| compound | symmetry | case | functional | remark | result | lab value |
|---|---|---|---|---|---|---|
| WRuIrRh | Pmmm | - | r2SCAN+rVV10 | - | computed band gap 0.0 eV | - |
| RbSbTe2 | R3m | - | DFT-PBEsol | - | ΘD (elastic) 168.2 K | - |
| Pt₃Ru₂ | R3̄m | (0001) in-plane biaxial strain of +0.8% | DFT-r2SCAN | without LO-TO splitting | highest Γ-point phonon frequency 266 cm-1 | - |
| CaBaPBr | R3m | - | DFT-r2SCAN | without LO-TO splitting | highest Γ-point phonon frequency 246 cm-1 | - |
| InAuTe₄ | C2/m | - | DFT-r2SCAN | - | volume 30 Å³ per atom | - |
| Hg₃MgS₄ | P3m1 | +6.75% shear deformation between [11̄00] and [0001] | DFT-r2SCAN | - | E(ε) − E(0) 4.819 meV/atom; shear stress σs 0.913 GPa | - |
| CoNi | Pm-3m | - | DFT-HSE06 | - | DOS within ~0.2 eV of EF 0.637 states/eV per atom; spin polarization near EF -65.09 %; largest local spin magnetic moment μ_spin 2.163 μB | CoNi (alloy, Fm-3m): ordered moment 1.8 μB (for Co, neutron diffuse scattering) |
| Ge5Sn3 | R3m | - | DFT-r2SCAN | - | lowest ω_opt(Γ) (< 0 if imaginary) 40.13 cm-1 | - |
| Rb2Ag2ThS4 | C2/m | on the lattice of K2Ag2ThS4 | HSEsol | - | computed min. direct gap 2.262 eV | - |
| Sn₃Ba₂O₈ | C2/m | (001) in-plane biaxial strain of +0.75% | DFT-PBEsol | - | lowest ω_opt(Γ) (< 0 if imaginary) 93.59 cm-1 | - |
| CaPd7 | Fm-3m | - | SevenNet-l3i5 (machine-learned potential) | without LO-TO splitting | highest Γ-point phonon frequency 240 cm-1 | - |
| M-TaYO₄ | - | P = 3 GPa | r2SCAN+SOC | - | volume 12 Å³ per atom | TaYO4 (P2/c) at ambient pressure: volume 12.21 Å³/atom (diffraction) |